{"compound": "VCu3Se3S", "space_group": "R3m, #160", "method": "PBE", "mean atomic volume [Å³ per atom]": 21.9}
{"compound": "Al2InGaP4", "space_group": "P-42m", "method": "PBE+D3", "mean atomic volume [Å³ per atom]": 22.1}
{"compound": "MoTi", "space_group": "Cmmm, #65", "method": "PBE", "mean atomic volume [Å³ per atom]": 15.9}
{"compound": "Al2Ga2NAsP2", "space_group": "Cm, #8", "method": "GFN1-xTB (tight binding)", "mean atomic volume [Å³ per atom]": 19.3}
{"compound": "SrLiSn", "space_group": "P63/mmc", "method": "PBEsol", "mean atomic volume [Å³ per atom]": 27.3}
{"compound": "cubic double perovskite strontium nickel tungstate", "method": "PBEsol", "mean atomic volume [Å³ per atom]": 12.1, "measured": "Sr2NiWO6 (I4/m): volume 12.22 Å³/atom (diffraction)"}
{"compound": "Sn14GeC", "space_group": "F-43m, #216", "method": "PBE", "mean atomic volume [Å³ per atom]": 32.9}
{"compound": "Ge4InBiSb2Te10", "space_group": "Pm", "method": "MACE-MPA-0 (machine-learned potential)", "mean atomic volume [Å³ per atom]": 32.6}
{"compound": "LuCsS2", "space_group": "R-3m, #166", "method": "r²SCAN", "mean atomic volume [Å³ per atom]": 27.9}
{"compound": "Sn4La", "space_group": "Cmcm, #63", "method": "PBE", "mean atomic volume [Å³ per atom]": 29.0}
{"compound": "bismuth oxytelluride", "space_group": "I4/mmm, #139", "method": "SevenNet-l3i5 (machine-learned potential)", "mean atomic volume [Å³ per atom]": 20.8}
{"compound": "tantalum diselenide", "space_group": "P63/mmc, #194", "method": "PBE+D3(BJ)", "mean atomic volume [Å³ per atom]": 21.4, "measured": "volume 21.58 Å³/atom (diffraction)"}
{"compound": "ordered Ge0.25Si0.75", "space_group": "Fmm2, #42", "method": "PET-OMAD-S (machine-learned potential)", "mean atomic volume [Å³ per atom]": 21.8}
{"compound": "Zn3BeS3Te", "space_group": "R3m, #160", "method": "PBEsol", "mean atomic volume [Å³ per atom]": 20.0}
{"compound": "Ga5N2As3", "space_group": "C2", "method": "PBEsol", "mean atomic volume [Å³ per atom]": 17.3}
{"compound": "Hf2SiGeO8", "space_group": "Immm", "method": "SevenNet-l3i5 (machine-learned potential)", "mean atomic volume [Å³ per atom]": 10.8}
{"compound": "LiAg3", "space_group": "Pm-3m", "method": "PBEsol", "mean atomic volume [Å³ per atom]": 15.9}
{"compound": "ordered InAs0.5Sb0.5", "space_group": "P3m1, #156", "method": "PBEsol", "mean atomic volume [Å³ per atom]": 31.3}
{"compound": "wurtzite zinc(II) selenide", "space_group": "P63mc, #186", "method": "MACE-MPA-0 (machine-learned potential)", "mean atomic volume [Å³ per atom]": 23.8, "measured": "volume 22.39 Å³/atom (diffraction)"}
{"compound": "moganite (silicon dioxide)", "space_group": "C2/c, #15", "method": "BKS (force field)", "remark": "doubtful", "mean atomic volume [Å³ per atom]": 12.1, "measured": "volume 12.67 Å³/atom (298 K, diffraction)"}
{"compound": "B2NP", "space_group": "R3m, #160", "method": "PET-OMat-S (machine-learned potential)", "mean atomic volume [Å³ per atom]": 8.8}
{"compound": "β-nickel hydride", "method": "BLYP", "mean atomic volume [Å³ per atom]": 6.8}
{"compound": "cubic gallium(III) arsenide", "method": "PBEsol", "mean atomic volume [Å³ per atom]": 23.0, "measured": "volume 22.59 Å³/atom (diffraction)"}
{"compound": "Al2GaP2As", "space_group": "Imm2, #44", "method": "PET-MAD-S 1.6 (machine-learned potential)", "mean atomic volume [Å³ per atom]": 21.2}